We ran PBE on monoclinic Hf₂GeSiO₈ [C2/m, monoclinic] and found that its calculated energy gap is 1.55 eV.

When trigonal HfZr₂TaN₄ [P3m1, trigonal] ((0001)-plane biaxial strain: -1.5%, cell clamped out of plane) is calculated with PBEsol, the calculated energy gap is 0.00 eV.

When trigonal BAlN₂ [P3m1, trigonal] is calculated with HSE06, the calculated energy gap is 5.00 eV.

When monoclinic Ni₂Cu₃ [C2/m, monoclinic] (biaxially strained by +1% in the (001) plane) is calculated with PBE, the calculated energy gap is 0.00 eV.

When GeSiO4 [P63] (-1.5% biaxial strain in the (0001) plane) is calculated with HSEsol, the calculated energy gap is 6.11 eV.

When tetragonal Bi₂RuFeO₆ [P4/mmm, tetragonal] is calculated with r2SCAN, the calculated energy gap is 0.00 eV.

When monoclinic MoReTe₄ [C2/m, monoclinic] is calculated with rev-vdW-DF2, the calculated energy gap is 0.00 eV.

We ran HSE06@PBE on trigonal Ga₄TeSe₃ [P3m1, trigonal] (+2.25% [11-20] uniaxial strain, lateral dimensions fixed) (remark: doubtful: the step to a band edge, which was taken from another method's bands, may not hold here) and found that its calculated energy gap is 0.44 eV.

We ran BLYP on HfSiO4 [P2] and found that its calculated energy gap is 4.62 eV. In the lab, HfSiO4 (amorphous) shows a band gap of 6.0 eV.

We ran HSE06@PBE on β-Ga₂O₃ [C2/m, monoclinic] (remark: doubtful: the step to a band edge, which was taken from another method's bands, may not hold here) and found that its calculated energy gap is 4.02 eV. In the lab, it shows a band gap of 4.6 eV (beta, monoclinic, powder, 300 K, diffuse reflectance).

We ran HSE06@PBE on HgMg3S2Se2 [P3m1] (-3% biaxial strain in the (11-20) plane) and found that its calculated energy gap is 2.04 eV.

When Ag6BiSbSe6 [R3] (+3% shear strain between [11-20] and [1-100]) is calculated with HSE06@PBE, the calculated energy gap is 1.35 eV.